Calculated properties

CuPt-ordered Ga2AsSb [R3m], under an applied pressure of 1.5 GPa by PBE -> a-axis length 4.202 Å, c-axis length 20.60 Å, ρ_calc 5.316 g cm⁻³, mean nearest-neighbour (NN) spacing 2.527 Å, smallest first-neighbour distance of gallium 2.478 Å, longest Ga–neighbour distance in the first coordination sphere 2.662 Å
Al2GaN2As [Imm2] by PET-OMat-S (machine-learned potential) -> lowest ω_opt(Γ) (< 0 if imaginary) 137.8 cm-1
Al6N3P2As [P3m1] by LDA -> ΔHf -0.82 eV/atom
inverse Heusler AlCoMn2 [F-43m] by PBE (remark: doubtful) -> volume 11.8 Å³/atom
GeSi3O8 [Immm], +0.75% (001) biaxial strain by rigid-ion Morse (force field) -> energy difference ΔE with respect to the unstrained lattice 1.967 meV/atom, avg. in-plane stress (+ = tension) 4.844 GPa
Mo2W2S5Se3 [P3m1], -1.5% (0001) biaxial strain by PBE+D3(BJ) -> strain perpendicular to the (0001) plane 0.530 %
GaIn2YO6 [R3], uniaxial strain ∥ [1-100]: +2%, transverse dimensions constant by PBE -> electron effective mass 0.24 m_0
Al [Fm-3m] by PBE+D3 -> electronic DOS in a window of about ±0.2 eV centered on the Fermi energy 0.369 states/eV per atom, average Fermi velocity 15.05 10⁵ m/s
gallium telluride, 2D sheet by PET-OMat-S+D3(BJ) (machine-learned potential) -> lowest ω_opt(Γ) (< 0 if imaginary) 41.55 cm-1
PdScC2 [P4/nmm] by PET-OMat-S (machine-learned potential) -> lowest ω_opt(Γ) (< 0 if imaginary) -122.9 cm-1
MnMgO2 [C2/m], lattice parameters set to CdMnO2 values by BLYP -> net magnetization 0.00 μB per atom
tin dioxide [P6_222] by PBEsol -> volume 22.7 Å³/atom [experiment: SnO2 (P42/mnm): volume 11.91 Å³/atom (diffraction)]
HfSSe, 2D sheet by HSE06 (remark: doubtful) -> E_vac − E_CBM 4.74 eV
PdCoNi6 [R-3m] by PBEsol -> electronic DOS in a window of about ±0.2 eV centered on the Fermi energy 1.552 states/eV per atom, spin polarization around the Fermi energy -68.59 %, largest local spin magnetic moment μ_spin 1.915 μ_B
Ni6Ge2P [P-62m], under an applied pressure of 4 GPa by PET-MAD-S 1.6 (machine-learned potential) -> volume 11.3 Å³/atom
LaZn2Si2 [Imm2] by PBE -> volume 19.0 Å³/atom
NaH [Fm-3m], +2.4% uniaxial strain along [001] by PBE+D3(BJ) -> energy difference ΔE with respect to the unstrained lattice 1.068 meV/atom, longitudinal stress in uniaxial tension (+) or compression (−) 1.087 GPa
GeSi5N8 [R-3m], -0.75% (0001) biaxial strain by PET-OMat-S+D3(BJ) (machine-learned potential) -> energy difference ΔE with respect to the unstrained lattice 2.407 meV/atom, avg. in-plane stress (+ = tension) -6.120 GPa
rock-salt GeC [Fm-3m] by LDA -> C44 153.8 GPa, polycrystalline Poisson's ratio ν (Hill average) 0.244, polycrystalline longitudinal elastic wave velocity vl 7.020 km/s, shear sound speed (polycrystalline) 4.087 km/s, Debye temperature ΘD from the average sound velocity 629.1 K
CuCs2AsBr6 [P4/mmm] by revPBE (remark: doubtful) -> electronic DOS in a window of about ±0.2 eV centered on the Fermi energy 0.167 states/eV per atom
cubic scandium nitride by PBE -> a-axis length 4.506 Å, ρ_calc 4.280 g cm⁻³, mean nearest-neighbour (NN) spacing 2.253 Å, smallest first-neighbour distance of scandium 2.253 Å, longest Sc–neighbour distance in the first coordination sphere 2.253 Å [experiment: a = 4.505 Å (NaCl type), density 4.21 g/cm³ (cubic, theoretical density)]
Al3FeCo2O8 [R-3m] by PBE+U -> ΔHf -2.56 eV/atom
Pb3Mg2S4Se [Imm2], +2% (001) biaxial strain by PBEsol -> electron effective mass 0.24 m_0
HfTi3O8 [P2/m] by RPBE -> calculated minimum direct energy gap 1.950 eV
InGaAl2N4 [P1] by PET-OMat-S (machine-learned potential) -> volume 12.1 Å³/atom
GaInSb2 [P3m1] by PET-OMat-S (machine-learned potential) -> C44 17.79 GPa, polycrystalline Poisson's ratio ν (Hill average) 0.272, Vickers hardness (empirical model) 3.156 GPa, polycrystalline longitudinal elastic wave velocity vl 3.539 km/s, shear sound speed (polycrystalline) 1.981 km/s, Debye temperature ΘD from the average sound velocity 203.9 K
calcium oxide by GW (G0W0@PBE) -> calculated minimum direct energy gap 6.391 eV [experiment: smallest direct gap 6.88 eV (NaCl type, single crystal, 2 K, direct gap at X point)]
CdIn2Se4 [Fd-3m], on the lattice of CdIn2S4 by LDA -> electron effective mass 0.07 m_0 [experiment: unstrained CdIn2Se4 (phase not stated): electron mass 0.15 m_e]
CuNiPt2 [P-6m2] by LDA -> net magnetization 0.27 μB per atom
CrTaN2 [P4/mmm], spins ferromagnetic by PBEsol -> net magnetization 0.63 μB per atom
SnSiO4 [P2_1] by MACE-MPA-0 (machine-learned potential) -> volume 18.8 Å³/atom
AuAgCs2I3Cl3 [Amm2], Amm2 configuration, 33% heteroatomic pairs by PBE (remark: doubtful) -> ΔE vs. Fmm2 order -5.788 meV/atom